Simulation summary

| compound | symmetry | system | method | remark | result | lab value |
|---|---|---|---|---|---|---|
| tetragonal intermetallic Zr3Sc3Ru2Pd4 | I4/mmm, No. 139 | (110) in-plane biaxial strain of -1.6% | r2SCAN | - | volume per atom 17.4 Å³/atom | - |
| monoclinic As3BrZn2 | C2/c, No. 15 | - | r2SCAN | - | hole effective mass (harmonic mean over directions) 0.571 m₀ | - |
| trigonal Al2SiSnSr | P3m1, No. 156 | - | HSE06 | without LO-TO splitting | highest-frequency Γ mode without LO–TO splitting 330 cm^-1 | - |
| rock salt cadmium(II) selenide | - | external pressure of 2 GPa | vdW-DF3-opt1 | - | DOS within ~0.2 eV of E_F 0.323 states/eV per atom; mean Fermi velocity ⟨v_F⟩ 4.321 10⁵ m/s | - |
| 15R-ZnS | R3m | +1.5% biaxial strain in the (0001) plane | r2SCAN | - | D_calc 4.045 g/cm^3; average nearest-neighbor distance 2.342 Å; d_min(S–first shell) 2.339 Å; longest S–neighbour distance in the first coordination sphere 2.354 Å; strain along the (0001) plane normal -0.877 % | unstrained ZnS (phase not stated): density 4.09 g/cm³ (Irtran 2) |
| NaGaTe2 | I4/mcm | - | r2SCAN | without LO-TO splitting | highest-frequency Γ mode without LO–TO splitting 230 cm^-1 | - |
| rhombohedral As4Ga3In2Sb | R3m, No. 160 | - | HSE06 | - | ΔH_f -0.35 eV atom⁻¹ | - |
| tetragonal Hg2AgAlTe4 (mercury silver aluminum telluride) | I-42m, No. 121 | - | LDA | doubtful: the gap is so narrow that the bands may be crossed or inverted | calculated bandgap 0.08 eV | - |
| NaInSnF6 | P312 | - | HSE06 | - | unit-cell edge length a 5.849 Å; c-axis lattice parameter 5.775 Å; D_calc 3.596 g/cm^3; average nearest-neighbor distance 2.111 Å; d_min(Na–first shell) 2.333 Å; longest Na–neighbour distance in the first coordination sphere 2.333 Å | - |
| Mo3In | Pm-3n | - | r2SCAN | - | DOS within ~0.2 eV of E_F 0.509 states/eV per atom | - |
| cubic C2GeSc6Si | Fm-3m, No. 225 | - | PBEsol | without LO-TO splitting | highest-frequency Γ mode without LO–TO splitting 581 cm^-1 | - |
| Ba2TiSnO6 | Fm-3m | - | r2SCAN | - | ΔH_f -2.94 eV atom⁻¹ | - |
| BaSrCdAs2 | Cmc21 | -3% biaxial strain in the (001) plane | PBEsol | - | total energy per atom referenced to zero strain 15.43 meV/atom; mean in-plane stress (negative in compression) -2.870 GPa | - |
| monoclinic Sr2WO5 (strontium tungsten oxide) | C2/c, No. 15 | (001) in-plane biaxial strain of -1.2% | r2SCAN | - | max. Γ phonon freq. (computed cell) 874.8 cm^-1; total energy per atom referenced to zero strain 2.306 meV/atom; mean in-plane stress (negative in compression) -2.153 GPa | - |
| orthorhombic intermetallic VAl2 | Cmmm, No. 65 | constrained to the TiAl2 lattice | r²SCAN-L | - | DOS within ~0.2 eV of E_F 0.749 states/eV per atom | - |
| orthorhombic Cd2PbS2Se2 | Fmm2, No. 42 | - | r2SCAN | doubtful | static dielectric constant 11.3 | - |
| orthorhombic intermetallic AuCu2Sn | Amm2, No. 38 | - | LDA | - | DOS within ~0.2 eV of E_F 0.260 states/eV per atom | - |
| BaLaCuS2Se | Cmcm | - | PBEsol | - | volume per atom 25.6 Å³/atom | - |
| monoclinic BaPbTi3O8 (barium lead titanium oxide) | Cm, No. 8 | - | PBEsol | - | hole effective mass (harmonic mean over directions) 1.580 m₀; Voigt–Reuss–Hill shear modulus 39.24 GPa; E_VRH 102.9 GPa; max. Γ phonon freq. (computed cell) 680.2 cm^-1; polycrystalline Poisson's ratio ν (Hill average) 0.312; v_L (polycrystal) 5.067 km s⁻¹ | - |
| hexagonal NbWGe (niobium tungsten germanide) | P-62m, No. 189 | - | PBEsol | - | DOS within ~0.2 eV of E_F 0.398 states/eV per atom; Voigt–Reuss–Hill shear modulus 104.3 GPa; E_VRH 272.3 GPa; single-crystal elastic constant C11 368.4 GPa; single-crystal elastic constant C12 177.8 GPa; single-crystal elastic constant C13 176.8 GPa | - |
| tetragonal SrLa2AlO (strontium lanthanum aluminum oxide) | P4/mmm, No. 123 | - | MACE-MPA-0 (machine-learned potential) | - | volume per atom 25.7 Å³/atom | - |
| trigonal ZrRuI6 (zirconium ruthenium iodide) | P31m, No. 157 | - | r²SCAN+rVV10 | - | ΔH_f -1.03 eV atom⁻¹ | - |
| chalcopyrite AuInTe2 | - | - | HSE06 | - | ΔH_f -0.33 eV atom⁻¹ | - |
| KBiF6 | P312 | - | r2SCAN | doubtful: it relaxed to a cell whose proportions differ from the given one's by over 8% | volume per atom 19.4 Å³/atom | KBiF6 (P-4c2): volume 17.33 Å³/atom (diffraction) |